Calculated properties

Formula; Space group; Case; Functional; Remark; Result; experiment
NbAl3; I4/mmm; (001) surface, outer planes as cut: Al2/AlNb/Al2/AlNb at depths of 0.0/2.2/4.3/6.5 Å, axes: 3.8 × 3.8 × 8.6 Å; RPBE//rev-vdW-DF2; not checked against measurements; work function φ 4.2 eV; -
hexagonal ruthenium; No. 194; cleavage along a (0001) plane doped with Al at Ru sites, 1 Al per 4 primitive in-plane unit cells (planar density 3.95 × 10¹⁴ cm⁻²), electrically neutral cell, cleaved between layers initially 2.13 Å apart, Al on the relaxed fracture surface; r2SCAN; -; work function φ (of the face with Al) 4.8 eV; -
cobalt (0001) surface with a quarter of its top-layer atoms replaced by titanium; -; -; r2SCAN+rVV10; the added element's arrangement is assumed; work function φ 4.3 eV; -
one layer of pseudomorphic Co on Cu(100); -; -; PBEsol; the added element's arrangement is assumed; work function φ 5.0 eV; -
cubic cobalt monosilicide; No. 198; (201) facet, outer planes as cut: Co/Si/Si/Si at depths of 0.0/0.2/0.4/0.8 Å; rev-vdW-DF2; not checked against measurements; work function φ 4.7 eV; CoSi (P213): work function 4.87 eV (polycrystal)
cubic rhodium; No. 225; (3 -1 1)-oriented surface, off-cut from (100), not reconstructed; LDA on rescaled PBEsol geometries; not checked against measurements; work function φ 5.2 eV; -
HfSi; Pnma; (101) surface, outer planes as cut: Si/HfSi/Hf/Hf at depths of 0.0/0.4/1.5/1.9 Å, axes: 6.9 × 3.8 × 5.2 Å; rev-vdW-DF2; not checked against measurements; work function φ 4.8 eV; -
orthorhombic iridium monosilicide; No. 62; (111) facet, outer planes as cut: Si/Ir/Si2/Ir at depths of 0.0/0.2/0.3/0.5 Å, axes: 5.6 × 3.3 × 6.3 Å; RPBE//rev-vdW-DF2; not checked against measurements; work function φ 4.5 eV; IrSi (Pnma): work function 5.08 eV (photoemission in UHV)